DFT results

## cuprite dicopper oxide, -0.5% biaxial strain in the (001) plane
rigid-ion Morse (force field) results
volume: 13 Å³ per atom
experiment: unstrained Cu2O (Pn-3m): volume 12.96 Å³/atom (diffraction)

## LiYTe2 (R-3m)
PET-OMAD-S (machine-learned potential) results
volume: 28 Å³ per atom

## Au2AgSn (P-6m2)
PET-OMat-S (machine-learned potential) results
volume: 22 Å³ per atom

## ordered Nb0.5Ta0.5Co3 (P-6m2)
r2SCAN results
volume: 12 Å³ per atom

## hcp zinc metal (P6_3/mmc)
WC results
volume: 13 Å³ per atom
experiment: volume 15.21 Å³/atom (diffraction)

## parascandolaite (potassium magnesium trifluoride), +2.4% biaxial strain in the (001) plane
PBEsol results
volume: 13 Å³ per atom
experiment: unstrained KMgF3 (Pm-3m): volume 12.70 Å³/atom (diffraction)

## beta-cristobalite silicon dioxide (I-42d), -2% uniaxial strain along [001]
non-SCC DFTB (tight binding) results
volume: 14 Å³ per atom
experiment: unstrained SiO2 (P3121): volume 12.58 Å³/atom (diffraction)

## AlSb (aluminium antimonide) (F-43m), -3% uniaxial strain along [110]
rSCAN results
volume: 29 Å³ per atom
experiment: unstrained AlSb (F-43m): volume 28.86 Å³/atom (diffraction)

## zinc-blende aluminium arsenide
revPBE+D3(BJ) results
volume: 23 Å³ per atom
experiment: volume 22.67 Å³/atom (diffraction)

## ordered Mg0.5Zn0.5O (P-4m2), -1.6% biaxial strain in the (100) plane
PET-OMat-S+D3(BJ) (machine-learned potential) results
volume: 12 Å³ per atom

## ilmenite-type magnesium metastannate (R-3)
rigid-ion Morse (force field) results
volume: 11 Å³ per atom

## CsCl-type LaHg (Pm-3m)
rSCAN results
volume: 30 Å³ per atom
experiment: volume 28.85 Å³/atom (diffraction)